Simulation summary

formula; symmetry; method; remark; theoretical band gap [eV]; experiment
BSF; Amm2; HSE06; -; 3.6; -
ZrCl2; Pnma; r2SCAN+D3; -; 0.6; -
CuB2PS6; C2; HSEsol; -; 2.5; -
ScCoSn; P63mc; r2SCAN; -; 0.0; -
CsRaF3; R3c; HSE06; -; 7.1; -
CsH; Fd-3m; HSE06; -; 2.4; CsH (Fm-3m): band gap 4.4 eV (at zero pressure)
Tl2InGaTe4; I-42m; HSE06; -; 1.1; Tl2InGaTe4 (alloy, I4/mcm): band gap 0.88 eV (photocurrent spectrum)
NiCu2Zn; P4/mmm; r2SCAN; -; 0.0; -
CaFeO2; I41/amd; HSE06; -; 3.1; -
ScTaMoO7; P31c; r2SCAN; -; 3.9; -
β-MoGe2; -; r2SCAN; -; 0.0; MoGe2 (phase not stated): band gap 0 eV (metallic, no gap)
Cu4TiSe4; P-43m; HSEsol; -; 2.1; smallest direct gap 1.35 eV (cubic, Cu-disordered, powder, UV-Vis spectrophotometry)
NaW2O6; P-4m2; r2SCAN; -; 0.0; -
Tl3VO4; R3m; HSE06; -; 3.5; -
DyB3O6; C2/c; r2SCAN+rVV10; 4f levels left out; 6.4; -
delafossite CuTaN2; R-3m; HSE06; -; 1.5; band gap 1.5 eV (delafossite, powder, diffuse reflectance)